- MgHf5N6 (space group C2/m): DFT-r2SCAN width of the clear window above the lowest plasmon 0.12 eV, width of the hyperbolic range of photon energy 0.00 eV, chroma C* 23, lightness L* 91, redness a* -6, yellowness b* 23
- Ba₂W₃O₁₀ (space group No. 12): DFT-r2SCAN bulk modulus 131 GPa
- AlCrCl6 (space group C2): Boltzmann equation in r2SCAN+U+rVV10 (remark: without scattering by spins) lattice thermal conductivity in its worst direction at 300 K by the Boltzmann equation in r2SCAN+U 1.17 W/(m K), ratio of the lattice thermal conductivity in r2SCAN+U with dispersion forces at 300 K in the best direction to that in the worst 8.83, mean lattice thermal conductivity at 300 K by the Boltzmann equation in r2SCAN+U 7.20 W/(m K)
- PoO2 (space group Fm-3m), (110) surface: DFT-r2SCAN (remark: perhaps lowered by a distortion) surface energy 0.58 J/m²
- Pb₃GeO₅ (space group No. 4): DFT-HSE06 calculated least direct gap 3.41 eV
- silicon ditelluride (SiTe₂) (space group No. 72): DFT-HSE06 calculated band gap 0.77 eV
- Sr₃TiTaO₇ (space group No. 107): a learned potential, harmonic, on a structure that the potential relaxed and DFT didn't lowest optical phonon at Γ (negative if imaginary) by a learned potential 78 cm⁻¹, highest phonon at Γ without the LO shift by a learned potential 684 cm⁻¹, lowest phonon among the waves that double the cell (negative if imaginary) by a learned potential -37 cm⁻¹, most imaginary phonon (negative, or 0 if there is none) by a learned potential -37 cm⁻¹, top of the phonon spectrum by a learned potential 852 cm⁻¹
- Cu₈As (space group No. 139): DFT-r2SCAN calculated band gap 0.00 eV
- Ca₃Ga₂Si₃O₁₂ garnet, (100) surface plane: DFT-r2SCAN (remark: may be polar) surface energy 1.72 J/m²
- Dy₃BiO₃ (space group No. 12), element: O, site: O2: BSE on r2SCAN depth of the O K edge's first peak under the conduction band by the Bethe-Salpeter equation -1.2 eV, linear dichroism of the O K edge 1.81 Mb
- AlGeO₃ (space group No. 162), gap: HSE06, wavelength: 193, thickness: 500: r2SCAN with independent particles and HSE06's gap, where absorption reaches 1 per μm photon energy at which absorption reaches 1 per μm 5.07 eV
- MgTeO4 (space group P2/c): DFT-HSE06 calculated least direct gap 3.73 eV
- TaW₃ (space group No. 71), (112) surface plane: DFT-r2SCAN surface energy 3.38 J/m²
- Cu₂(PO₄)F (space group No. 15): r2SCAN+U bulk modulus 139 GPa
- α-magnesium bismuthide (space group No. 164): DFT-r2SCAN bulk modulus 41 GPa [measured: bulk modulus = 37 GPa (trigonal CaAl2Si2-type, 300 K, equation of state fit to powder XRD)]
- Li6Sr5 (space group Cmmm): r2SCAN, for the best-conducting or the mean polarisation energy of the lowest plasmon for the best-conducting or the mean polarisation 6.04 eV
- TaNb12Al3 (space group Pmmm), (102) surface: DFT-r2SCAN surface energy 2.47 J/m²
- Sr₃Si₉B₃₆C (space group No. 160): DFT-r2SCAN net moment 0.00 μB per atom
- Cu₂CdO₄ (space group No. 88): r2SCAN with the gap of HSE06, with independent particles film's extinction coefficient k at 193 nm 0.97, film's refractive index n at 193 nm 1.55
- MgCdSeS (space group No. 156): DFT-r2SCAN volume 25.7 Å³ per atom
- ilmenite-type zinc metatitanate: r2SCAN, harmonic lowest optical phonon at Γ (negative if imaginary) by r2SCAN 138 cm⁻¹, highest phonon at Γ without the LO shift by r2SCAN 705 cm⁻¹, lowest phonon among the waves that double the cell (negative if imaginary) by r2SCAN 89 cm⁻¹, most imaginary phonon (negative, or 0 if there is none) by r2SCAN 0 cm⁻¹, top of the phonon spectrum by r2SCAN 766 cm⁻¹, mean phonon frequency by r2SCAN 361 cm⁻¹
- Sr₃Rh₄Si₄ (space group No. 217): DFT-r2SCAN net moment 0.00 μB per atom
- Li₂BaI₄ (space group No. 66): DFT-r2SCAN energy of formation -1.67 eV per atom
- AgCuHgGeTe4 (space group I-4), (103) surface: DFT-r2SCAN surface energy 0.33 J/m²